DFT results

formula & space group & system & experiment & theory & remark & result \\
\hline
SnPtS₃Se & C2/m, no. 12 & neutral sulfur-on-selenium antisite (SSe), 48-atom supercell, referenced to the pure elements & - & optB88-vdW & doubtful: it includes the strain energy of another functional's geometry & E_f -0.22 eV \\
ScIn2AlN4 & R3m & (11-20) surface, 7.9 Å film & - & HSE & doubtful: the k-mesh, or the interpolation on it, may be too coarse & calculated VBM–CBM gap 0.34 eV \\
cubic magnesium silicide & - & chlorine incorporated on the silicon sublattice (ClSi), 1 out of 16 & - & MS-PBEl & doubtful: it includes the strain energy of another functional's geometry & energy of substitution 0.35 eV \\
SrCa₂Mg₂Ga₂ & R3̄m, no. 166 & (112̄0) surface plane, 7.3 Å thick layer & - & r²SCAN & - & DOS within ~0.2 eV of EF 0.877 states/eV per atom \\
TiNb₂Ge₂ & P4/mbm, no. 127 & - & - & r²SCAN & - & DOS within ~0.4 eV of EF 0.382 states/eV per atom \\
ordered GaAs₀.₅Sb₀.₅ & I4̄2d, no. 122 & (110) surface plane, 8.4 Å thick layer & bulk GaAs0.5Sb0.5 (alloy, F-43m): band gap = 0.81 eV & GW (G0W0 from r2SCAN) & - & calculated VBM–CBM gap 1.71 eV \\
Ca₅Ir₃O₁₂ & P6̄2m, no. 189 & - & - & vdW-DF-cx & - & DOS within ~0.4 eV of EF 0.536 states/eV per atom \\
rubidium hexafluorosilicate (Rb₂SiF₆) & Fm3̄m, no. 225 & (110) surface plane, 8.9 Å thick layer & - & HSE06@PBE & - & electron affinity 1.23 eV \\
LiSrMgSiN₃ & C2/m, no. 12 & - & - & PET-MAD-S 1.6 (machine-learned potential) & - & atomic volume 12.3 Å3/atom \\
TaMo₂N₃ & P3̄1m, no. 162 & neutral molybdenum vacancy (VMo) (site 1 of 3), 36-atom supercell, referenced to the pure elements & - & GGA-PBEsol & - & E_f 1.01 eV \\
MoPd₄ & R3̄m, no. 166 & (101̄1) surface plane, 9.5 Å thick layer & - & vdW-DF3-opt1 & - & electron work function 5.00 eV \\
B2 TiRu & Pm-3m & Rh substituting for Ru, 1 in 16 & - & MS-PBEl & doubtful: it includes the strain energy of another functional's geometry & energy of substitution -0.02 eV \\
Ba2In4GeSn3 & P-4m2 & neutral In vacancy (site 3 of 3), 30-atom cell, from the pure elements & - & GGA-PBEsol & - & E_f 0.33 eV \\
beta-indium monoselenide & - & boron incorporated on the selenium sublattice (BSe), 1 out of 16 & undoped InSe (P63/mmc): band gap = 1.34 eV (12 K, photoluminescence) & HSE & - & calculated width of the largest electronic gap close to EF 0.665 eV; calculated occupied-unoccupied gap 0.000 eV; total magnetic moment per cell 1 μ_B; largest on-site spin moment 0.241 μ_B \\
Ru₄CuAl₅ & - & thin film exposing the (110) face, around 9 Å thick, {310} surface in the parent cubic setting & - & LDA & - & calculated VBM–CBM gap 0.00 eV \\
SrMgAg & - & thin film exposing the (100) face, approximately 9 Å thick, indexed in the ordered unit cell, with Cd on the outermost Ag sites & - & r²SCAN & - & DOS within ~0.2 eV of EF 0.742 states/eV per atom \\
ordered Rb₀.₅K₀.₅C & Pnma, no. 62 & (010) surface plane, 14.3 Å thick layer & - & HISS & doubtful: it includes the strain energy of another functional's geometry & surface formation energy 0.26 J/m2 \\
Ti₄VN₄ & I4/m, no. 87 & (001) surface plane, 6.3 Å thick layer & - & LDA & - & calculated VBM–CBM gap 0.00 eV \\
Fe₂Co₃Ni₂ & - & thin film exposing the (100) face, approximately 8 Å thick, indexed in the ordered unit cell, with Mn on the outermost Fe sites & - & HSE & - & DOS within ~0.2 eV of EF 0.285 states/eV per atom; spin polarization near the Fermi level -1.17 %; largest on-site spin moment 4.187 μ_B \\
InSb₅Se₄Te₅ & - & neutral antimony-on-selenium antisite (SbSe) (site 1 of 4) in a sheet, 30-atom host supercell & - & GGA-PBEsol & doubtful & electron work function 4.82 eV \\
Pt₂Cu & - & thin film exposing the (001) face, ~11 Å thick, outermost Pt replaced by Ni & - & r2SCAN+SOC & - & electron work function 4.60 eV \\
La2Pt4AlSi3 & C222 & Pb substituting for Si (4-fold site), 1 in 9 & - & BLYP & doubtful: it includes the strain energy of another functional's geometry & energy of substitution 1.30 eV \\
Rh₃NiB₂ & C2/m, no. 12 & (100) surface plane, 5.5 Å thick layer & - & r2SCAN+rVV10 & - & surface formation energy 2.74 J/m2 \\
Mg₂CuInSe₄ & Cm, no. 8 & zinc incorporated on the indium sublattice (ZnIn), 1 out of 6 & - & GGA-PBEsol & - & energy of substitution 0.13 eV \\